Tl2SnF2Cl4 (space group C2/m), +1% biaxial strain in the (001) plane by r2SCAN+rVV10 -> lattice parameter a 9.102 angstrom, unit cell dimension b 9.948 angstrom, c-axis lattice parameter 6.627 angstrom, crystallographic density D$_{x}$ 5.355 g cm⁻³, mean nearest-neighbour distance 2.393 angstrom, shortest Tl nearest-neighbour distance 2.906 angstrom
DyY9FeIn3 (space group P63/mmc) by PBE -> lattice parameter a 9.727 angstrom, c-axis lattice parameter 9.704 angstrom
HfFePd$_{6}$ (space group P4/mmm), ε$_{biax}$ = -1.6% in the (001) plane by PBEsol -> lattice parameter a 3.833 angstrom, c-axis lattice parameter 7.920 angstrom, crystallographic density D$_{x}$ 12.45 g cm⁻³, mean nearest-neighbour distance 2.711 angstrom, shortest Hf nearest-neighbour distance 2.711 angstrom, distance from hafnium to the furthest atom in its first coordination sphere 2.790 angstrom
Hf$_{2}$CN$_{4}$ (space group P-3m1), ε$_{biax}$ = +1% in the (0001) plane by HSE06 -> lattice parameter a 3.556 angstrom, c-axis lattice parameter 7.971 angstrom, crystallographic density D$_{x}$ 8.085 g cm⁻³, mean nearest-neighbour distance 1.725 angstrom, shortest Hf nearest-neighbour distance 2.102 angstrom, distance from hafnium to the furthest atom in its first coordination sphere 2.145 angstrom
CClN (space group Pmmn), at 1.5 GPa by HSE06+D3 -> lattice parameter a 3.672 angstrom, unit cell dimension b 5.410 angstrom, c-axis lattice parameter 5.568 angstrom, crystallographic density D$_{x}$ 1.846 g cm⁻³, mean nearest-neighbour distance 1.304 angstrom, shortest N nearest-neighbour distance 1.156 angstrom; vs experiment: CClN (Pmmn): a = 3.977, b = 5.684, c = 5.74 Å (diffraction, on the paper's own axes)
C$_{18}$H$_{10}$F$_{3}$NO$_{6}$S$_{4}$ (space group P-1), at 1 GPa by rVV10 -> lattice parameter a 7.779 angstrom, unit cell dimension b 7.790 angstrom, c-axis lattice parameter 16.29 angstrom, crystallographic density D$_{x}$ 1.912 g cm⁻³, mean nearest-neighbour distance 1.280 angstrom, shortest F nearest-neighbour distance 1.363 angstrom; vs experiment: C18H10F3NO6S4 (P-1): a = 7.893, b = 8.096, c = 16.569 Å (single crystal, 300 K, single-crystal X-ray diffraction, on the paper's own axes)
TiIrCuIn (space group F-43m), ε$_{biax}$ = -1.6% in the (111) plane by r2SCAN -> lattice parameter a 6.264 angstrom, crystallographic density D$_{x}$ 11.32 g cm⁻³, mean nearest-neighbour distance 2.679 angstrom, shortest Cu nearest-neighbour distance 2.683 angstrom, distance from copper to the furthest atom in its first coordination sphere 2.798 angstrom, lattice strain Δd/d$_{0}$ of the (111) planes 1.978 %
CrAs$_{2}$Se$_{6}$ (space group R3) by rev-vdW-DF2 -> lattice parameter a 6.359 angstrom, c-axis lattice parameter 19.92 angstrom, crystallographic density D$_{x}$ 4.825 g cm⁻³, mean nearest-neighbour distance 2.415 angstrom, shortest As nearest-neighbour distance 2.399 angstrom, distance from arsenic to the furthest atom in its first coordination sphere 2.433 angstrom
Fe$_{7}$Ni (space group Pmmm), ε$_{biax}$ = -0.75% in the (001) plane by r2SCAN -> lattice parameter a 2.830 angstrom, unit cell dimension b 4.015 angstrom, c-axis lattice parameter 8.118 angstrom, crystallographic density D$_{x}$ 8.095 g cm⁻³, mean nearest-neighbour distance 2.456 angstrom, shortest Ni nearest-neighbour distance 2.456 angstrom
stannite Cu$_{2}$ZnSiS$_{4}$, ε$_{biax}$ = +1.6% in the (110) plane by r2SCAN -> lattice parameter a 5.234 angstrom, c-axis lattice parameter 10.65 angstrom, crystallographic density D$_{x}$ 3.970 g cm⁻³, mean nearest-neighbour distance 2.218 angstrom, shortest Zn nearest-neighbour distance 2.353 angstrom, distance from zinc to the furthest atom in its first coordination sphere 2.384 angstrom; vs experiment: unstrained Cu2ZnSiS4 (β, orthorhombic): density = 3.981 g/cm³ (180 K, X-ray density)
VFe$_{5}$S$_{8}$ (space group Pm), ε$_{biax}$ = -1.6% in the (001) plane by r2SCAN -> lattice parameter a 8.574 angstrom, unit cell dimension b 3.167 angstrom, c-axis lattice parameter 8.838 angstrom, crystallographic density D$_{x}$ 4.572 g cm⁻³, mean nearest-neighbour distance 2.193 angstrom, shortest S nearest-neighbour distance 2.123 angstrom
WC (space group P4/nmm) by r2SCAN -> lattice parameter a 3.033 angstrom, c-axis lattice parameter 4.558 angstrom, crystallographic density D$_{x}$ 15.51 g cm⁻³, mean nearest-neighbour distance 2.167 angstrom, minimum distance from W to any other atom 2.167 angstrom; vs experiment: WC (hexagonal, P-6m2): density = 15.77 g/cm³ (X-ray density)
AuGe$_{4}$ (space group Ccce), ε$_{biax}$ = +1.2% in the (010) plane by r2SCAN -> lattice parameter a 6.027 angstrom, unit cell dimension b 10.58 angstrom, c-axis lattice parameter 6.038 angstrom, crystallographic density D$_{x}$ 8.407 g cm⁻³, mean nearest-neighbour distance 2.632 angstrom, shortest Ge nearest-neighbour distance 2.616 angstrom
rutile TaO2 (space group P42/mnm) by r2SCAN -> lattice parameter a 4.974 angstrom, c-axis lattice parameter 2.852 angstrom, crystallographic density D$_{x}$ 10.02 g cm⁻³, mean nearest-neighbour distance 2.001 angstrom, shortest O nearest-neighbour distance 2.001 angstrom, distance from oxygen to the furthest atom in its first coordination sphere 2.081 angstrom; vs experiment: a = 4.709, c = 3.065 Å (tetragonal), density = 10 g/cm³ (tetragonal, 298 K)
CdAl$_{4}$Sb$_{4}$Se (space group R3m) by HSE06 -> lattice parameter a 4.361 angstrom, c-axis lattice parameter 53.33 angstrom, crystallographic density D$_{x}$ 4.461 g cm⁻³, mean nearest-neighbour distance 2.621 angstrom, shortest Al nearest-neighbour distance 2.412 angstrom, distance from aluminum to the furthest atom in its first coordination sphere 2.680 angstrom
Li$_{3}$YBi$_{2}$ (space group P-3m1) by PBEsol -> lattice parameter a 4.598 angstrom, c-axis lattice parameter 7.176 angstrom, crystallographic density D$_{x}$ 6.668 g cm⁻³, mean nearest-neighbour distance 2.845 angstrom
Ge$_{3}$SeTe$_{2}$ (space group Pmmn), ε$_{biax}$ = -1% in the (100) plane by HSE06 -> lattice parameter a 4.163 angstrom, unit cell dimension b 12.29 angstrom, c-axis lattice parameter 5.952 angstrom, crystallographic density D$_{x}$ 6.017 g cm⁻³, mean nearest-neighbour distance 2.736 angstrom, shortest Ge nearest-neighbour distance 2.522 angstrom
CH$_{3}$N$_{3}$O$_{2}$S (space group P-1), uniaxial strain ε = +2% along [001] by HSE06+D3 -> lattice parameter a 5.711 angstrom, unit cell dimension b 5.874 angstrom, c-axis lattice parameter 7.824 angstrom, crystallographic density D$_{x}$ 1.752 g cm⁻³, mean nearest-neighbour distance 1.210 angstrom, shortest C nearest-neighbour distance 1.088 angstrom; vs experiment: CH3N3O2S (P-1): a = 5.624, b = 5.95, c = 7.633 Å (single crystal, 120 K, single-crystal X-ray diffraction, on the paper's own axes)
SmTeF (space group P4/nmm) by PBEsol -> lattice parameter a 4.097 angstrom, c-axis lattice parameter 7.603 angstrom, crystallographic density D$_{x}$ 7.726 g cm⁻³, mean nearest-neighbour distance 2.737 angstrom
Sc$_{3}$ZrPd$_{2}$ (space group P4/mmm) by r2SCAN -> lattice parameter a 3.318 angstrom, c-axis lattice parameter 10.78 angstrom, crystallographic density D$_{x}$ 6.146 g cm⁻³, mean nearest-neighbour distance 2.901 angstrom
LaCoGe$_{3}$ (space group I4mm) by PBEsol -> lattice parameter a 4.303 angstrom, c-axis lattice parameter 9.777 angstrom, crystallographic density D$_{x}$ 7.626 g cm⁻³, mean nearest-neighbour distance 2.468 angstrom; vs experiment: a = 4.35, c = 9.868 Å (diffraction)
Mg$_{3}$P$_{2}$O$_{8}$ (space group Cmce), ε$_{biax}$ = +2% in the (001) plane by r2SCAN -> lattice parameter a 6.002 angstrom, unit cell dimension b 11.12 angstrom, c-axis lattice parameter 7.810 angstrom, crystallographic density D$_{x}$ 3.349 g cm⁻³, mean nearest-neighbour distance 1.652 angstrom, shortest P nearest-neighbour distance 1.538 angstrom; vs experiment: unstrained Mg3P2O8 (farringtonite, P21/c): density = 2.76 g/cm³ (calculated from X-ray cell)
C12O12Ru4S4 (space group I-43m) by r2SCAN+rVV10 -> lattice parameter a 9.979 angstrom, crystallographic density D$_{x}$ 2.903 g cm⁻³, mean nearest-neighbour distance 1.402 angstrom
AmO2 (space group Fm-3m) by PBEsol -> lattice parameter a 5.328 angstrom, crystallographic density D$_{x}$ 12.08 g cm⁻³, mean nearest-neighbour distance 2.307 angstrom, shortest O nearest-neighbour distance 2.307 angstrom, distance from oxygen to the furthest atom in its first coordination sphere 2.307 angstrom; vs experiment: a = 5.389 Å, density = 11.68 g/cm³ (cubic, 298 K)